{"compound": "β-NiB4O7", "system": "Al-for-B substitution (Al_B) (site 2 of 2), on 1 of 16 sublattice sites", "method": "BEEF-vdW", "calculated widest DOS gap near the Fermi level E_F [eV]": 3.112, "calculated E_LUMO − E_HOMO [eV]": 0.768}
{"compound": "CaYCuTe3", "space_group": "Cmcm", "method": "HLE16", "calculated widest DOS gap near the Fermi level E_F [eV]": 1.099, "calculated E_LUMO − E_HOMO [eV]": 1.099}
{"compound": "MgCd7Se4Te4", "space_group": "P3m1", "system": "neutral antisite Se on the Te sublattice (Se_Te) (site 1 of 4), 48-atom supercell", "method": "r²SCAN", "calculated widest DOS gap near the Fermi level E_F [eV]": 0.752, "calculated E_LUMO − E_HOMO [eV]": 0.752}
{"compound": "MgBeZn2O4", "space_group": "I-42m", "system": "Al-for-Mg substitution (Al_Mg), on 1 of 4 sublattice sites", "method": "LDA", "calculated widest DOS gap near the Fermi level E_F [eV]": 2.057, "calculated E_LUMO − E_HOMO [eV]": 0.000}
{"compound": "CdI2-type silicon disulfide", "space_group": "P-3m1", "system": "Se-for-Si substitution (Se_Si), on 1 of 9 sublattice sites", "method": "M06-HF", "calculated widest DOS gap near the Fermi level E_F [eV]": 5.891, "calculated E_LUMO − E_HOMO [eV]": 5.891}
{"compound": "cubic TiS2", "space_group": "Fd-3m", "system": "Y substituting for Ti, 1 in 16", "method": "GFN1-xTB (tight binding)", "calculated widest DOS gap near the Fermi level E_F [eV]": 0.279, "calculated E_LUMO − E_HOMO [eV]": 0.000, "observed": "TiS2 (P-3m1): band gap = 0.3 eV (give or take 0.1, an indirect gap, at an unstated temperature, by angle-resolved photoemission, on a nearly stoichiometric sample)"}
{"compound": "MgCd2Zn3S6", "space_group": "P3m1", "system": "Cl-for-S substitution (Cl_S) (site 3 of 6), on 1 of 24 sublattice sites", "method": "HSE06", "calculated widest DOS gap near the Fermi level E_F [eV]": 2.363, "calculated E_LUMO − E_HOMO [eV]": 0.000}
{"compound": "Mn2SnF6", "space_group": "P-31m", "system": "neutral Mn vacancy, 27-atom cell", "method": "DD-PBE0", "calculated widest DOS gap near the Fermi level E_F [eV]": 4.691, "calculated E_LUMO − E_HOMO [eV]": 4.691, "net μ_spin per cell [μ_B]": 25, "largest atomic spin magnetic moment [μ_B]": 4.660}
{"compound": "RbZn4P3", "space_group": "R-3m", "method": "HSE06", "calculated widest DOS gap near the Fermi level E_F [eV]": 1.175, "calculated E_LUMO − E_HOMO [eV]": 1.175}
{"compound": "ordered ZnSe0.75Te0.25", "space_group": "Pmm2", "system": "neutral Te vacancy (V_Te), 32-atom supercell", "method": "HSE06+D3(BJ)", "calculated widest DOS gap near the Fermi level E_F [eV]": 2.413, "calculated E_LUMO − E_HOMO [eV]": 2.413}
{"compound": "MgPb4S5", "space_group": "Immm", "method": "LDA", "calculated widest DOS gap near the Fermi level E_F [eV]": 0.421, "calculated E_LUMO − E_HOMO [eV]": 0.421}
{"compound": "ordered In0.25Ga0.75Se", "space_group": "Imm2", "system": "Sb-for-Se substitution (Sb_Se) (site 3 of 4), on 1 of 16 sublattice sites", "method": "HSE06+D3(BJ)", "calculated widest DOS gap near the Fermi level E_F [eV]": 1.121, "calculated E_LUMO − E_HOMO [eV]": 0.000}
{"compound": "NaAgTl2F6", "space_group": "R3", "method": "LDA", "calculated widest DOS gap near the Fermi level E_F [eV]": 1.992, "calculated E_LUMO − E_HOMO [eV]": 1.992}
{"compound": "LiScTi2O6", "space_group": "R3", "method": "HSE06", "calculated widest DOS gap near the Fermi level E_F [eV]": 4.936, "calculated E_LUMO − E_HOMO [eV]": 4.936}
{"compound": "Ba2SrCaO4", "space_group": "P2/m", "method": "HSE06", "calculated widest DOS gap near the Fermi level E_F [eV]": 3.753, "calculated E_LUMO − E_HOMO [eV]": 3.753}
{"compound": "zinc-blende gallium phosphide", "space_group": "F-43m", "system": "Na-for-Ga substitution (Na_Ga), 25% Na doping", "method": "GGA-PBEsol", "calculated widest DOS gap near the Fermi level E_F [eV]": 0.632, "calculated E_LUMO − E_HOMO [eV]": 0.632, "observed": "undoped GaP (zinc blende, F-43m): band gap = 2.26 eV (indirect)"}